With r²SCAN, we obtain for Mn5Si2Al (I4/mmm) a formation energy of -0.12 eV atom⁻¹. With vdW-DF-cx, we obtain for W<sub>2</sub>IrPtNi<sub>2</sub> (P4mm, No. 99) (same cell size and shape as W<sub>2</sub>CoPtNi<sub>2</sub>) (remark: doubtful) a near-Fermi-level density of states (DOS, window half-width ≈ 0.2 eV) of 0.957 states/eV per atom. With HSE, we obtain for PbZn<sub>5</sub>S<sub>5</sub>Se (P3m1, No. 156) a CBM effective mass of 1.01 m0. Calculations on HfCuSiP (P4/nmm, No. 129) with GAM yield a min. optical phonon freq. at Γ (imag. as negative) of 116.2 cm⁻¹. With MACE-MPA-0 (machine-learned potential), we obtain for KNaNb<sub>2</sub>Se<sub>6</sub> (Cmm2, No. 35) a volume of 27.1 A^3/atom. Calculations on LiH4PCO3 (P21/c) with r2SCAN+D3(BJ)-ATM (remark: doubtful) yield a hole effective mass m<sub>h</sub>* harmonically averaged over directions of 4.118 m0. Experimentally, In2Te3 (F-43m) at ambient pressure has a volume of 35.18 Å³/atom (diffraction). With HSE06+D3(BJ), we obtain for Bi2Te3-type indium(III) telluride (P = 1 GPa) a volume of 28.3 A^3/atom. Calculations on Sn4GeS4Se6 (P3m1) with r²SCAN yield a calculated minimum vertical band gap of 0.686 eV. With PET-OMat-S+D3(BJ) (machine-learned potential), we obtain for Sr<sub>2</sub>BiSbO<sub>4</sub>BrCl (Pm, No. 6) (P = 2 GPa) a volume of 21.0 A^3/atom. With r²SCAN, we obtain for TaNb<sub>2</sub>W<sub>5</sub> (Cmcm, No. 63) a volume of 16.6 A^3/atom. With GGA-PBEsol, we obtain for Mn<sub>3</sub>FePdNi<sub>3</sub> (P4mm, No. 99) a net spin moment of 2.03 μB per atom. Calculations on Nb<sub>5</sub>WC<sub>3</sub>N<sub>3</sub> (P3m1, No. 156) ((10-10)-plane biaxial strain: -0.75%) with GGA-PBEsol yield a near-Fermi-level density of states (DOS, window half-width ≈ 0.4 eV) of 0.376 states/eV per atom, a strain energy of 2.810 meV/atom and an average in-plane stress (tensile positive) of -5.469 GPa. With r2SCAN+D3(BJ), we obtain for La2SeO5 (Aem2) a formation energy of -2.78 eV atom⁻¹. Calculations on Nb<sub>4</sub>V<sub>2</sub>Mo<sub>3</sub> (P-3m1, No. 164) ((0001)-plane biaxial strain: +1%) with GGA-PBEsol yield a volume of 15.8 A^3/atom. As measured, RbTiPO5 (orthorhombic, Pna21) at ambient pressure has a static permittivity of 13 (single crystal, effective value). With GGA-PBEsol, we obtain for RTP (RbTiPO<sub>5</sub>) (P = 10 GPa) a static dielectric constant κ of 17.2. In the lab, Y2Si2O7 (C2/m) shows a volume of 12.91 Å³/atom (100 K, diffraction). Calculations on Y2Si2O7 (Fd-3m) with r²SCAN yield a volume of 10.1 A^3/atom. Calculations on Hf<sub>2</sub>Al (Cmcm, No. 63) with MS-PBEl yield a formation energy of -0.25 eV atom⁻¹. Calculations on Fe<sub>2</sub>Pt<sub>5</sub>Ni<sub>3</sub> (C2/m, No. 12) ([010] axis strained uniaxially by +2%) with BEEF-vdW yield a near-Fermi-level density of states (DOS, window half-width ≈ 0.2 eV) of 0.962 states/eV per atom, a spin polarization P close to the Fermi level of -47.63 % and a largest atomic spin magnetic moment of 2.967 μ_B. With PET-OMat-S (machine-learned potential), we obtain for CaPb<sub>4</sub>Te<sub>5</sub> (I4/m, No. 87) a formation energy of -0.66 eV atom⁻¹. Calculations on NaBaCdSb (F-43m) with HSE yield a calculated band gap of 0.77 eV. Calculations on Co<sub>2</sub>NiSn (P4/mmm, No. 123) with LDA (remark: doubtful: it relaxed to a cell whose proportions differ from the given one's by over 8%) yield a formation energy of -0.03 eV atom⁻¹. With rMS-RPBEl, we obtain for PtPd<sub>3</sub>Fe<sub>4</sub> (I4/mmm, No. 139) (NM calculation) (remark: doubtful: it includes the strain energy of another functional's geometry) an energy relative to the ferromagnetically initialized state of 1136 meV per Fe atom. With GGA-PBEsol, we obtain for Mn<sub>4</sub>FeIr<sub>3</sub> (I4/mmm, No. 139) a volume of 12.8 A^3/atom. Calculations on KIrS<sub>2</sub> (P-3m1, No. 164) with GGA-PBEsol yield a CBM effective mass of 0.43 m0. Calculations on Ir<sub>3</sub>RuCu<sub>2</sub> (P4mm, No. 99) with SevenNet-l3i5 (machine-learned potential) yield a formation energy of 0.05 eV atom⁻¹. With r²SCAN, we obtain for Sc<sub>3</sub>Ru<sub>2</sub>Ga (P4/mmm, No. 123) ((001)-plane biaxial strain: -2%) a volume of 16.8 A^3/atom. With r²SCAN, we obtain for YSc<sub>2</sub>BN<sub>4</sub> (Pmmm, No. 47) a min. optical phonon freq. at Γ (imag. as negative) of -620.4 cm⁻¹. With HSE12s, we obtain for Y<sub>5</sub>AgSe<sub>8</sub> (I-4, No. 82) ([001], [100] shear strain component = +1.12%) a calculated minimum vertical band gap of 2.596 eV and a median photon energy hν for optical transitions of 5.294 eV. Experiment gives Sr2CoWO6 (P21/c) an ordered moment of 2.35 μB (powder, for Co, 4 K, neutron diffraction). Calculations on tetragonal strontium cobalt tungstate with LDA yield a near-Fermi-level density of states (DOS, window half-width ≈ 0.2 eV) of 0.485 states/eV per atom, a spin polarization P close to the Fermi level of -97.54 % and a largest atomic spin magnetic moment of 2.518 μ_B. With HSE12s, we obtain for Ba2TlSbO6 (P4/mmm) a calculated band gap of 0.00 eV. Calculations on Mg<sub>2</sub>HgZnS<sub>4</sub> (Cm, No. 8) (same cell size and shape as Cd<sub>2</sub>HgZnS<sub>4</sub>) with HSE yield an average nearest-neighbor distance ⟨d<sub>NN</sub>⟩ of 2.461 Å and a mean distance between the magnesium site and the 4 closest atoms of 2.499 Å. Calculations on orthorhombic AgCNS (Pnnm, No. 58) with HSE06+BSE yield a real part of the complex refractive index at 589 nm with excitonic effects of 2.146.